Computed values

## LiAgBr2 (R-3m)
r2SCAN results
volume: 22.7 Å³ per atom

## ZrMoGa (I4/mmm)
r2SCAN results
volume: 17.8 Å³ per atom

## KCd(CO3)F (P-6m2)
r2SCAN results
volume: 13.9 Å³ per atom
measured: volume = 14.44 Å³/atom (293 K, diffraction)

## Sr2AlHO3 (I4mm)
r2SCAN results
volume: 12.9 Å³ per atom

## K2AgNbO4 (Amm2)
r2SCAN+rVV10 results
volume: 15.9 Å³ per atom

## Ag2ZnSnS4 (silver zinc tin sulfide) (I-4)
r2SCAN results
volume: 23.0 Å³ per atom

## Rb2Pb2Si4O11 (C2)
r2SCAN results
volume: 17.4 Å³ per atom

## TlAlMo2O8 (thallium aluminum molybdate) (P-3m1)
r2SCAN+rVV10 results
volume: 16.0 Å³ per atom

## NbO2Cl (niobium dioxide chloride) (Ama2)
optB86b-vdW results
volume: 18.4 Å³ per atom

## ZnSnTeO6 (P312)
HSE06 results
volume: 11.8 Å³ per atom

## Na2SrSe2 (P-3m1)
PBEsol results
volume: 27.1 Å³ per atom

## GeWO4 (Cc)
r2SCAN+D4 results
volume: 12.9 Å³ per atom

## Li2CeMoN4 (I-42m)
r2SCAN results
volume: 11.8 Å³ per atom

## LiCuTeBr6 (R3)
r2SCAN+D4 results
volume: 28.4 Å³ per atom

## Ca6PN3 (R3)
r2SCAN+rVV10 results
volume: 19.6 Å³ per atom

## KIO2F2 (potassium difluoroiodate) (Pca21)
r2SCAN results
volume: 17.5 Å³ per atom
measured: volume = 17.53 Å³/atom (diffraction)

## Tl2HgI4 (I-42m)
r2SCAN+rVV10 results
volume: 38.1 Å³ per atom

## Zr2O3(C4O4) (Cmmm)
r2SCAN+rVV10 results
volume: 14.9 Å³ per atom

## BaGa2Se4 (Cccm)
r2SCAN+rVV10 results
volume: 28.6 Å³ per atom

## Pd2CdZn (P4/mmm)
r2SCAN results
volume: 15.5 Å³ per atom

## CuBeGe2SiAs5 (P1)
HSE06 results
volume: 20.7 Å³ per atom

## AlSi3As (Cc)
r2SCAN+rVV10 results
volume: 21.5 Å³ per atom

## NbSe2 (Fd-3m)
r2SCAN results
volume: 22.6 Å³ per atom
measured: NbSe2 (P-6m2): volume = 21.56 Å³/atom (diffraction)

## K3NbS4 (I-43m)
r2SCAN results
volume: 29.2 Å³ per atom

## Ti3Tc (Immm)
r2SCAN results
volume: 16.1 Å³ per atom

## Cs2Zn10P3I13 (Cm)
r2SCAN+rVV10 results
volume: 33.0 Å³ per atom

## BaTh2Sb4Te2 (I4/mmm)
r2SCAN+rVV10 results
volume: 32.3 Å³ per atom

## Ba2PtGa (R3m)
r2SCAN results
volume: 38.7 Å³ per atom

## Li7Si2 (R-3m)
PBEsol results
volume: 14.0 Å³ per atom

## Hf2SeBr5 (Amm2)
rev-vdW-DF2 results
volume: 30.3 Å³ per atom

## Li2BeF4 (FLiBe) (Pnma)
r2SCAN+rVV10 results
volume: 8.9 Å³ per atom
measured: Li2BeF4 (R-3): volume = 10.82 Å³/atom (diffraction)

## Ge5Te4Se (R3m)
r2SCAN+D4 results
volume: 27.0 Å³ per atom